DFT results

| formula | symmetry | case | theory | remark | result | experimental value |
|---|---|---|---|---|---|---|
| PtCaO₂ | R3̄m, No. 166 | - | PBE | - | density of states within about 0.2 eV of the Fermi level 1.486 states/eV per atom | - |
| antifluorite Na2S | Fm-3m | at 2 GPa | PBEsol | - | volume 21.5 Å³/atom | Na2S (Fm-3m) at ambient pressure: volume = 23.39 Å³/atom (diffraction) |
| ordered Cd₀.₅Hg₀.₅Se₀.₅Te₀.₅ | R3m, No. 160 | - | PET-OMAD-S (machine-learned potential) | without LO-TO splitting | highest zone-center phonon 155 cm-1 | - |
| ordered Sn₀.₅Ge₀.₂₅Si₀.₂₅ | P4̄m2, No. 115 | - | GFN1-xTB (tight binding) | - | bulk modulus 66 GPa | - |
| ilmenite-type CdTiO₃ | - | - | PET-OMAD-S (machine-learned potential) | without LO-TO splitting | highest zone-center phonon 668 cm-1 | highest zone-centre phonon = 694 cm⁻¹ (powder, Raman spectroscopy) |
| ZnO | - | -2.4% (0001) biaxial strain | HSE06@PBE | - | theoretical band gap 2.56 eV | unstrained ZnO (P63mc): band gap = 3.3 eV (298 K) |
| Ta₂NbN₃ | P6̄m2, No. 187 | - | PBEsol | - | formation energy -1.33 eV/atom | - |
| TiCd | P4/nmm, No. 129 | +1% (001) biaxial strain | rev-vdW-DF2 | - | volume 18.8 Å³/atom | unstrained TiCd (P4/nmm): volume = 18.88 Å³/atom (diffraction) |